First-principles data

| Formula | Symmetry | System | Functional | Remark | Result | experimental value |
|---|---|---|---|---|---|---|
| AcOSbSe2 | P4/nmm, tetragonal | - | rVV10 | - | wavenumber of the lowest-lying optical phonon at the Brillouin zone centre (negative if imaginary) -113.8 cm^-1 | - |
| Ti2W2CN | I-4m2 | (100) surface, 8.4 Å film | r²SCAN | - | mean nearest-neighbour distance 2.046 Å; z_max − z_min of the slab's atomic positions 6.810 Å; shortest interatomic distance d_min 1.967 Å | - |
| Ge7Ni12Pd2 | P-6, hexagonal | neutral Ni_Ge defect (site 1 of 3), 42 atoms/cell | r²SCAN+rVV10 | - | DOS within ~0.4 eV of EF 0.543 states/eV per atom; spin polarization P close to the Fermi level -16.53 %; total spin magnetic moment of the cell 2.45 μB; largest local magnetic moment (spin contribution) 0.968 μB | - |
| ordered Mg0.625Zn0.375O | P2/m, monoclinic | Ga_Mg defect (site 3 of 3), 1 in every 10 substituted | r²SCAN | - | ΔE_sub 4.52 eV | - |
| InTi3 | Pm-3n, cubic | Cd_In defect, 1 in every 8 substituted | r²SCAN+SOC | - | DOS within ~0.4 eV of EF 1.296 states/eV per atom | - |
| MgGa | Cmcm | - | r²SCAN | - | average volume per atom 19.6 A^3/atom | MgGa (I41/a): volume = 19.16 Å³/atom (diffraction) |
| Hf3SnS8 | P2/m | sheet, 2 layers | HISS | - | ionization energy 7.58 eV | - |
| (101)-oriented InRu4Sc5 surface | P4/mmm, tetragonal | 9.4 Å thick | r²SCAN+rVV10 | - | work function Φ 3.66 eV | - |
| AsB10N8P | C222, orthorhombic | - | HSE | - | average volume per atom 7.0 A^3/atom | - |
| (010)-oriented AuGaTe3 surface | P-1, triclinic | 6.4 Å thick | GGA-PBEsol | - | ionization energy 4.46 eV | - |
| Pb2CdSnSe4 | R3m | (11-20) surface, 4.2 Å film | HSE | - | EA 3.11 eV | - |
| Sc8SnBi3 | I4mm | - | GAM | doubtful: it includes the strain energy of another functional's geometry | ΔEf -0.29 eV/atom | - |
| As6In8PSb | Cm, monoclinic | Cd_In defect (site 8 of 8), 1 in every 16 substituted | r²SCAN+rVV10 | - | calculated electronic gap between occupied and empty levels 0.000 eV | - |
| (11-20)-oriented BeCdTe3Zn surface | P3m1, trigonal | 8.5 Å thick | HSE12 | - | calculated bandgap energy 2.99 eV | - |
| Cd2HgMg2S5 | P1, triclinic | - | optB88-vdW | - | calculated widest band gap in the vicinity of the Fermi level 1.274 eV; calculated electronic gap between occupied and empty levels 1.274 eV | - |
| (100)-oriented AgBaTe3V surface | P21/m, monoclinic | 7.8 Å thick | GGA-PBEsol | - | net spin moment 0.33 μ_B/atom | - |
| Cd2MgSe5Sn2 | Cm, monoclinic | neutral V_Sn defect (site 2 of 2), relative to the pure elements, supercell of 30 atoms | rMS-RPBEl | doubtful: it includes the strain energy of another functional's geometry | defect formation energy 0.34 eV | - |
| Sb2Se2Te | R-3m, rhombohedral | vanadium dopant on a Sb site, 1 in every 14 substituted | PBEsol+DMFT | - | largest lasting magnetic moment of any d shell in the paramagnetic regime 2.702 μB; max. d-shell μ_inst 2.981 μB | - |
| Ca2Ru3O8 | C2/m | (110) surface, 9.9 Å film | HSE | doubtful | ionization energy 5.20 eV | - |
| SnTe8Ti4 | I-4m2, tetragonal | - | GGA-PBEsol | - | DOS within ~0.4 eV of EF 0.645 states/eV per atom; spin polarization P close to the Fermi level 24.67 %; largest local magnetic moment (spin contribution) 0.455 μB | - |
| SnGe3Si | Cm | N substituting for Ge (site 1 of 6), 1 in 18 | r²SCAN+D3(BJ)-ATM | - | ΔE_sub 1.50 eV | - |
| Ni5Pd3Cu4Sn4 | Pmmm | - | r²SCAN+rVV10 | - | ΔEf -0.15 eV/atom | - |
| IrCu | - | (100) film, about 11 Å thick ({111} on the underlying cubic axes) | HSE | - | calculated bandgap energy 0.00 eV | - |
| antiferrodistortive O3SrTi | - | Ir_Ti defect, 1 in every 8 substituted | HSE | - | ΔE_sub 7.97 eV | - |